{"compound": "Mn5FeCo4", "space_group": "P4/mmm", "method": "DFT (r2SCAN)", "enthalpy of formation [eV atom⁻¹]": -0.06}
{"compound": "Th3As4", "space_group": "I-43d", "method": "DFT (r2SCAN)", "enthalpy of formation [eV atom⁻¹]": -1.55}
{"compound": "matlockite-type BaBrF", "space_group": "P4/nmm", "method": "DFT (r2SCAN)", "enthalpy of formation [eV atom⁻¹]": -3.44}
{"compound": "rhombohedral GaRh3La2", "space_group": "R-3m", "method": "DFT (r2SCAN)", "enthalpy of formation [eV atom⁻¹]": -0.86}
{"compound": "trigonal MgGeTeO6", "space_group": "P-31c", "method": "DFT (r2SCAN)", "enthalpy of formation [eV atom⁻¹]": -1.79}
{"compound": "NbSe4", "space_group": "P4/mcc", "method": "DFT (r2SCAN)", "enthalpy of formation [eV atom⁻¹]": -0.60}
{"compound": "BiMnVO5", "space_group": "P-1", "method": "r2SCAN+U", "enthalpy of formation [eV atom⁻¹]": -2.08}
{"compound": "ThCr2Si2-type Ni2KSe2", "method": "DFT (r2SCAN)", "enthalpy of formation [eV atom⁻¹]": -0.63}
{"compound": "cubic FeCo2Si", "space_group": "Fm-3m", "measured": "formation enthalpy = -154 kJ/mol (powder, 298 K, high-temperature direct synthesis calorimetry)", "method": "OFR2", "enthalpy of formation [eV atom⁻¹]": -0.38}
{"compound": "tetragonal Nb3Ge", "space_group": "P42/n", "system": "no spin", "method": "DFT (r2SCAN)", "enthalpy of formation [eV atom⁻¹]": -0.38}
{"compound": "cubic Al6Na8Si6O25", "space_group": "P23", "method": "hybrid DFT (HSE06)", "enthalpy of formation [eV atom⁻¹]": -2.73}
{"compound": "Cd2TiO4", "space_group": "Fd-3m", "method": "DFT (r2SCAN)", "enthalpy of formation [eV atom⁻¹]": -2.13}
{"compound": "monoclinic V4Ni2O9", "space_group": "Cc", "method": "r2SCAN+U", "enthalpy of formation [eV atom⁻¹]": -2.15}
{"compound": "cubic Mn7NaO12", "space_group": "Im-3", "method": "DFT (r2SCAN)", "enthalpy of formation [eV atom⁻¹]": -2.07}
{"compound": "spiroffite-type Co2Te3O8", "measured": "formation enthalpy = -1514 kJ/mol, or -1.207 eV/atom (powder, 298.15 K, acid-solution calorimetry in 5 N HCl)", "method": "r2SCAN+U", "enthalpy of formation [eV atom⁻¹]": -1.26}
{"compound": "InGeSe3", "space_group": "P-31m", "method": "r2SCAN+rVV10", "enthalpy of formation [eV atom⁻¹]": -0.52}
{"compound": "Y5Mg24", "space_group": "I-43m", "measured": "formation enthalpy = -217 kJ/mol (by calorimetry)", "method": "DFT (r2SCAN)", "enthalpy of formation [eV atom⁻¹]": -0.06}
{"compound": "Cr5O12", "space_group": "Pbcn", "measured": "formation enthalpy = -2888.9 kJ/mol, or -1.7613 eV/atom (298 K)", "method": "r2SCAN+U", "enthalpy of formation [eV atom⁻¹]": -1.82}
{"compound": "LiAlSe2", "space_group": "Pna21", "method": "r2SCAN+rVV10", "enthalpy of formation [eV atom⁻¹]": -1.25}
{"compound": "NaOCN", "space_group": "R3m", "measured": "formation enthalpy = -405 kJ/mol (298.15 K, critically evaluated thermochemical data)", "method": "DFT (r2SCAN)", "enthalpy of formation [eV atom⁻¹]": -1.04}
{"compound": "orthorhombic BiNi5Sc12", "space_group": "Immm", "method": "DFT (r2SCAN)", "enthalpy of formation [eV atom⁻¹]": -0.40}
{"compound": "monoclinic Mn2P4O13", "space_group": "P21/c", "method": "r2SCAN+U", "enthalpy of formation [eV atom⁻¹]": -2.33}
{"compound": "trigonal BaBe2P2O8", "space_group": "P-3m1", "method": "r2SCAN0", "enthalpy of formation [eV atom⁻¹]": -3.00}
{"compound": "triclinic SnMnF4", "space_group": "P-1", "method": "r2SCAN+U", "enthalpy of formation [eV atom⁻¹]": -2.67}
{"compound": "hexagonal BCl3", "space_group": "P63/m", "method": "rev-vdW-DF2", "enthalpy of formation [eV atom⁻¹]": -1.08}
{"compound": "sigma-Ta2Al", "space_group": "P42/mnm", "measured": "formation enthalpy = -34.2 kJ/mol (298 K, Knudsen effusion mass spectrometry)", "method": "DFT (r2SCAN)", "enthalpy of formation [eV atom⁻¹]": -0.30}
{"compound": "rhombohedral AlGeSe", "space_group": "R-3m", "method": "rev-vdW-DF2", "enthalpy of formation [eV atom⁻¹]": -0.51}
{"compound": "hexagonal GaCaGe", "space_group": "P63/mmc", "method": "DFT (r2SCAN)", "enthalpy of formation [eV atom⁻¹]": -0.62}
{"compound": "monoclinic Sc6SiS5", "space_group": "C2/m", "method": "DFT (r2SCAN)", "enthalpy of formation [eV atom⁻¹]": -1.92}
{"compound": "tetragonal AgK5I4", "space_group": "I4/m", "method": "DFT (r2SCAN)", "enthalpy of formation [eV atom⁻¹]": -1.32}
{"compound": "rhombohedral Cd5SeS4", "space_group": "R3m", "method": "HSE06+D3", "enthalpy of formation [eV atom⁻¹]": -0.73}
{"compound": "monoclinic V3CaO8", "space_group": "C2/m", "method": "r2SCAN+U", "enthalpy of formation [eV atom⁻¹]": -2.62}